First-principles data

PBEsol run on monoclinic AlGa2As3 (space group Cm), Ge(As) (next to 1 Al and 3 Ga), biaxial ε∥ = -1% on (001), doping level 1/15 finished: substitutional energy = 1.28 eV
HSE06@PBE run on HP3-silicon disulfide, neutral V(S), periodic cell with 24 atoms finished: computed largest gap near EF = 3.688 eV, computed HOMO-LUMO gap = 3.688 eV
PBEsol run on monoclinic GeSi2N4 (space group P21/m), neutral Si(Ge), periodic cell with 28 atoms finished: mean radial displacement of the defect's first coordination shell (positive outward) = -0.074 Å, maximum displacement of a host atom from its unrelaxed position = 0.079 Å
HSE06@PBE run on (0 1 0)-oriented monoclinic Al3Ga2P4As surface (space group Cm), film thickness 7.8 Å finished: electron affinity = 4.00 eV
PBEsol run on (1 0 0)-oriented tetragonal palladium tetrafluoride surface (space group I41md), film thickness 13.2 Å finished: electron affinity = 8.73 eV
PBE run on trigonal gallium antimonide (space group P3m1), neutral Ga(Sb), periodic cell with 36 atoms finished: mean radial displacement of the defect's first coordination shell (positive outward) = -0.163 Å, maximum displacement of a host atom from its unrelaxed position = 0.170 Å
PET-OMat-S (machine-learned potential) run on (0 1 0)-oriented monoclinic AlInSc2N4 surface (space group C2/m), film thickness 4.8 Å finished: surface formation energy = 2.16 J/m²
HSE06 run on titanium dioxide, slab cut parallel to the (001) plane, approximately 9 Å thick, with Se on the outermost O sites finished: electron affinity = 4.54 eV
BLYP run on orthorhombic Ti2Cr2AgCuS8 (space group Imm2) finished: largest local magnetic moment (spin contribution) = 2.746 Bohr magnetons
PBEsol run on lead, slab cut parallel to the (0001) plane, film thickness ~15 Å finished: lattice parameter a = 3.441 Å, average nearest-neighbor distance = 3.428 Å, thickness between the outermost atoms = 11.51 Å
LDA (VWN) run on Bi2Ca, slab cut parallel to the (001) plane, approximately 9 Å thick, with Ba on the outermost Ca sites finished: computed VBM–CBM gap = 0.00 eV
PBEsol run on rhombohedral InGaAsBi (space group R3m), neutral V(As), periodic cell with 28 atoms finished: mean radial displacement of the defect's first coordination shell (positive outward) = -0.555 Å, maximum displacement of a host atom from its unrelaxed position = 1.622 Å
r2SCANh run on hexagonal gallium selenide (space group P-6m2), Cd(Ga) (site 1 of 2), 1 of 16 replaced finished: computed largest gap near EF = 1.026 eV, computed HOMO-LUMO gap = 0.000 eV; vs experiment: undoped GaSe (P-6m2): band gap 2.0 eV (300 K)
SCAN run on orthorhombic SnPbSSe (space group Pmm2) (remark: doubtful: it includes the strain energy of another functional's geometry) finished: E_form = -0.47 eV/atom
PET-OMat-S (machine-learned potential) run on O3-TiNaO2, neutral V(Ti), supercell size: 28 atoms, reference: pure elements finished: defect formation energy = 1.01 eV
vdW-DF-cx run on matlockite-type BaFCl (space group P4/nmm), (100) surface, 11.1 Å film finished: ionization energy = 5.92 eV
r2SCAN+rVV10 run on monoclinic SnVSe4 (space group P2/m) finished: density of states N(E) averaged over approximately EF ± 0.4 eV = 0.523 states/eV per atom, spin polarization ratio near the Fermi energy = 58.02 %, largest local magnetic moment (spin contribution) = 1.476 Bohr magnetons
optB88-vdW run on Bi4Te3SSe2 (space group Pm) finished: mixing energy relative to Bi2Te2Se and Bi2S2Se in the P2/m structure = 22.45 meV/atom
PBEsol run on (1 1 0)-oriented tetragonal Al2CuRu surface (space group P4/mmm), film thickness 8.7 Å finished: density of states N(E) averaged over approximately EF ± 0.2 eV = 0.443 states/eV per atom
PBE0@PBE run on α-silicon nitride (space group P31c), Se(N) (site 1 of 4), 1 of 16 replaced finished: computed largest gap near EF = 3.224 eV, computed HOMO-LUMO gap = 1.990 eV, total spin magnetic moment of the cell = 1 Bohr magnetons, largest local magnetic moment (spin contribution) = 0.195 Bohr magnetons; vs experiment: undoped Si3N4 (P31c): optical gap 5.6 eV (powder, diffuse reflectance edge)
PBE run on orthorhombic Ti4NbZrHf2Si8 (space group Pmm2) (remark: doubtful: the cell and its end members may not have kept one structure) finished: mixing energy relative to Zr3NbTi4Si8 and Hf3NbTi4Si8 in the Pmm2 structure = 0.046 meV/atom
MACE-MPA-0 (machine-learned potential) run on TlAs (space group F-43m) finished: cell volume per atom = 31.0 Å^3/atom
PBE run on (1 1 0)-oriented cubic aluminum antimonide surface (space group F-43m), film thickness 4.4 Å finished: surface formation energy = 0.45 J/m²
PET-OMat-S (machine-learned potential) run on rhombohedral MoNb3O6 (space group R3) finished: elastic tensor component C11 = 195.8 GPa, elastic tensor component C12 = 220.7 GPa, elastic tensor component C13 = 201.7 GPa, elastic tensor component C33 = 292.9 GPa, elastic tensor component C44 = 125.8 GPa, highest Gamma-point phonon wavenumber of the calculated cell = 570.8 1/cm